DFT results

[HSE] α-MnS: theoretical bandgap energy = 2.9 eV
[r2SCAN+rVV10] Ag2AuSbS3 [Cc]: theoretical bandgap energy = 1.4 eV
[G0W0 with spin-orbit coupling] palladium chloride (PdCl₂) [No. 15]: theoretical bandgap energy = 2.5 eV
[HSE] La6Hg3Sb8 [C2]: theoretical bandgap energy = 0.0 eV
[HSE] K4CdP2 [R-3m]: theoretical bandgap energy = 1.4 eV
[HSE] Bi₂AuS₃Cl [No. 8]: theoretical bandgap energy = 1.6 eV
[GGA-PBE] Na2WS4 [P-421c]: theoretical bandgap energy = 1.8 eV
[HSE] Y₇Te₈I₅ [No. 8]: theoretical bandgap energy = 1.8 eV
[DD-r2SCANH with spin-orbit coupling] Na2ZnSiS4 [Pc]: theoretical bandgap energy = 5.3 eV
[GGA-PBE] magnesium manganese chromium telluride (Mg₂MnCrTe₄) [No. 121]: theoretical bandgap energy = 0.0 eV
[HSE] barium platinum oxide (Ba₂PtO₂) [No. 166]: theoretical bandgap energy = 2.8 eV
[r²SCAN] NaHSe [No. 40]: theoretical bandgap energy = 3.2 eV
[HSE] potassium vanadium tin arsenide (K₃VSnAs₄) [No. 4]: theoretical bandgap energy = 1.1 eV
[HSE] VIOF₆ [No. 2]: theoretical bandgap energy = 3.3 eV
[r²SCAN] indium vanadium molybdenum oxide (InVMoO₇) [No. 173]: theoretical bandgap energy = 3.7 eV
[HSE] KAuO2 [C2/c]: theoretical bandgap energy = 3.4 eV
[r²SCAN] thallium iron oxide (Tl₂Fe₄O₇) [No. 8]: theoretical bandgap energy = 0.9 eV
[r2SCAN+rVV10] cesium sodium chloride (CsNa₄Cl₅) [No. 59]: theoretical bandgap energy = 5.2 eV
[an optimally tuned hybrid with spin-orbit coupling] potassium cadmium phosphide (KCdP) [No. 187]: theoretical bandgap energy = 1.0 eV
[r²SCAN] V₄S₃Cl₂ [No. 160]: theoretical bandgap energy = 1.5 eV
[r2SCANh] Na₂Mo₃Te₃O₁₆ [No. 5]: theoretical bandgap energy = 3.6 eV [experiment: band gap = 2.95 eV]
[r2SCAN+D4] LaSI [No. 186]: theoretical bandgap energy = 3.4 eV
[r2SCAN+rVV10] yttrium manganese copper germanide (YMn₄Cu₂Ge₂) [No. 139]: theoretical bandgap energy = 0.0 eV
[HSE] PbCuF3 [P63]: theoretical bandgap energy = 2.7 eV
[evGW0] sodium indium sulfide (NaInS₂) [No. 166]: theoretical bandgap energy = 3.4 eV [experiment: band gap = 2.3 eV]
[r²SCAN] CeTcB2 [Pnma]: theoretical bandgap energy = 0.0 eV
[HSE] Na₄Sr₂O(PO₄)₂ [No. 139]: theoretical bandgap energy = 5.4 eV
[r²SCAN] cesium mercury fluoride (CsHgF) [No. 62]: theoretical bandgap energy = 2.7 eV
[HSE] Ca4SbPO [I4mm]: theoretical bandgap energy = 1.9 eV
[HSE] sodium gallium aluminum telluride (Na₂GaAlTe₄) [No. 121]: theoretical bandgap energy = 1.4 eV
[GGA-PBE] intermetallic KMnSn [No. 129]: theoretical bandgap energy = 0.0 eV
[HSE] Li6YSb3 [R-3m]: theoretical bandgap energy = 0.5 eV